DFT results

VCl3, sheet, +2.4% biaxial strain in its plane; DFT-PBE; average DOS within approximately ±0.2 eV of the Fermi level: 0.683 states/eV per atom; spin polarization near the Fermi level: 100 %; largest local spin magnetic moment μ$_{spin}$: 1.924 Bohr magnetons; ΔE vs. the undeformed cell: 3.454 meV per atom; average in-plane stress (tensile positive): 0.868 N/m
Ag2NiSn in Pm; DFT-PBE; average DOS within approximately ±0.2 eV of the Fermi level: 0.434 states/eV per atom
ZrTa2N3 in C2/m; DFT-PBE; mean atomic volume: 11.2 Å^3/atom
VPtSSe3 in P3m1, +1.5% shear strain between [1-100] and [0001]; DFT-PBEsol; net magnetization: 0.21 μB per atom
AlN in Fm-3m, at 6 GPa; PW91; computed minimum direct band gap: 5.709 eV [measured: AlN (F-43m): smallest direct gap = 5.93 eV (film, spectroscopic ellipsometry)]
ordered AlTe$_{0.5}$Se$_{0.25}$S$_{0.25}$ in P3m1; HSEsol; computed minimum direct band gap: 2.025 eV
HFeO$_{2}$ in C2/c; DFT-HSE06; largest local spin magnetic moment μ$_{spin}$: 4.164 Bohr magnetons [measured: HFeO2 (Pnma): ordered moment = 3.64 μB (for Fe, at 65 K, by neutron diffraction, on a powder)]
Zn$_{3}$SnTe$_{4}$ in P4/mmm; revPBE; computed energy gap: 0.00 eV
Mg$_{2}$Co$_{3}$Pt$_{3}$C$_{2}$ in P-4m2; DFT-PBEsol; formation energy per atom: -0.08 eV per atom
ordered In$_{0.5}$Ga$_{0.5}$N in P3m1; DFT-PBE; unit-cell edge length a: 3.398 Å; length of lattice vector c: 5.562 Å; volumetric mass density: 6.346 g/cc; mean NN distance: 2.017 Å
ordered Ta$_{0.5}$Nb$_{0.5}$Al$_{3}$ in C2/m, [001] axis strained uniaxially by +0.8%; DFT-r2SCAN; mean atomic volume: 15.8 Å^3/atom
InP, +2.4% (001) biaxial strain; r2SCAN0; computed minimum direct band gap: 2.083 eV [measured: unstrained InP (F-43m): band gap = 1.35 eV (300 K)]
Sb$_{2}$Se$_{3}$, atomically thin sheet, in-plane strain: -2%, biaxial; PBEsol+D3; E$_{vac}$ − E$_{CBM}$: 4.19 eV
MoPb$_{2}$ in P6$_{2}$22; DFT (LDA); G$_{H}$: 48.54 GPa; VRH-averaged elastic modulus E: 127.4 GPa; elastic stiffness coefficient c$_{11}$: 159.2 GPa; elastic stiffness coefficient c$_{12}$: 70.91 GPa; elastic stiffness coefficient c$_{13}$: 86.48 GPa; elastic stiffness coefficient c$_{33}$: 233.5 GPa
Ga$_{3}$Al$_{3}$N$_{5}$P in Cm, -1.5% (001) biaxial strain; DFT-PBEsol; mean atomic volume: 12.0 Å^3/atom
ZrSiS in P4/nmm, -2.4% (001) biaxial strain; DFT-PBE; lowest optical-branch frequency at the BZ center (negative for an imaginary mode): 130.5 cm⁻¹
ScGa$_{3}$O$_{6}$ in Cm; DFT-PBE; mean atomic volume: 11.6 Å^3/atom
In6GaSbAs6 in R3m; PET-OMat-S (machine-learned potential); G$_{H}$: 25.92 GPa; VRH-averaged elastic modulus E: 65.90 GPa; elastic stiffness coefficient c$_{11}$: 88.11 GPa; elastic stiffness coefficient c$_{12}$: 30.96 GPa; elastic stiffness coefficient c$_{13}$: 25.00 GPa; elastic stiffness coefficient c$_{33}$: 93.83 GPa
ScPb$_{2}$BiO$_{6}$ in Fm-3m, with the lattice vectors of ScPb$_{2}$TaO$_{6}$; HSEsol; computed minimum direct band gap: 3.679 eV
2H-SnS$_{2}$; PBE+D3(BJ); mean atomic volume: 22.6 Å^3/atom
ordered In$_{0.5}$Ga$_{0.5}$Te in I222, -1% (010) biaxial strain; PET-OMat-S (machine-learned potential); mean atomic volume: 31.0 Å^3/atom
AuAg$_{7}$InGa in Pm; MACE-MPA-0 (machine-learned potential); bulk modulus: 73 GPa
WS$_{2}$ in P6$_{3}$/mmc, +2.4% biaxial strain parallel to (0001), zero out-of-plane strain; PBE+D3(BJ) (remark: without LO-TO splitting); highest phonon wavenumber at q = 0 (without LO–TO splitting): 427 cm⁻¹ [measured: WS2 (P63/mmc): highest zone-centre phonon = 438 cm⁻¹ (at 300 K, by infrared reflectance, on a pressed pellet)]
ZrNb$_{3}$O$_{8}$ in P2/m; DFT-PBEsol; mean bond length between the Nb site and its 6 nearest neighbours: 2.048 Å